r2SCAN predicts that Sc2ZrCd in P4/mmm has a bulk modulus of 71 GPa.

HSE06+D3 gives Sb4Se3 in Pnma an ω_max(Γ) in HSE06 without LO-TO splitting of 225 1/cm, a HSE06 Raman efficiency of the most intense line above 50 cm⁻¹ of 119643 10⁻⁹ per cm and steradian, an area of the dominant Raman line normalised to that of the whole spectrum, from the HSE06 hybrid functional of 51 %, a HSE06 Raman efficiency summed over all non-longitudinal modes above 50 cm⁻¹ of 234830 10⁻⁹ per cm and steradian and a HSE06 Raman shift of the most intense line of 170 1/cm.

r2SCAN gives Mg2TaN3 in Cmc21 a LTC in the direction of easiest heat flow at 300 K from the phonon Boltzmann equation at the r2SCAN level of 37.53 W/(m K).

Experiment gives Tm2O2S (P-3m1) a volume of 15.83 Å³/atom (diffraction). HSE06 predicts that Tm2O2S in P-3m1 has an atomic volume of 15.5 Å³/atom.